Formula & Space group & Functional & Magnetic moment [Bohr magnetons per atom] & expt. \\
\hline
SnMnO3 & #167 & r2SCAN+U & 0.0 & - \\
Gd2CBr & P63/mmc & r²SCAN & 3.7 & - \\
Al3Fe2Sr & #63 & r²SCAN & 0.0 & - \\
EuLiO2 & #62 & r²SCAN & 1.5 & - \\
WNiSr2O6 & #12 & r2SCAN+U & 0.0 & - \\
Ga4CuCo5 & #123 & r²SCAN & 0.0 & - \\
OsEu2H6 & #225 & r²SCAN & 1.6 & - \\
Cr2MgF12 & #2 & r2SCAN+U+rVV10 & 0.1 & - \\
FeMnCrSb & #216 & r²SCAN & 0.5 & - \\
ZrMnO3 & #161 & r2SCAN+U & 0.0 & - \\
RbAuPuTe3 & Cmcm & r2SCAN+rVV10 & 0.0 & - \\
MoWMg2O6 & #1 & r2SCAN+U & 0.0 & - \\
K3ZnF6 & P-1 & r²SCAN & 0.1 & - \\
RuV2Nb3 & #65 & r²SCAN & 0.0 & - \\
CoCrV4 & #123 & r²SCAN & 0.1 & - \\
Ga2Ti5As2 & #64 & r²SCAN & 0.0 & - \\
CoAg2Rb3F9 & #12 & r2SCAN+U & 0.2 & - \\
Mn2PdTe4 & C2/m & r²SCAN & 0.0 & - \\
IrInLaO6 & #163 & r²SCAN & 0.0 & - \\
hexagonal InFeO3 & - & r2SCAN+U & 0.0 & - \\
In6Mn6Y & #44 & r²SCAN & 0.0 & - \\
Co2Sr3O6 & #15 & r2SCAN+U & 0.0 & Co2Sr3O6 (R-3c): saturation moment per atom = 0.4091 μB (powder, in a saturating field, SQUID magnetometry) \\
MnRh2As & Immm & r²SCAN & 1.1 & - \\
HfMnLi4O6 & #5 & r2SCAN+U & 0.2 & - \\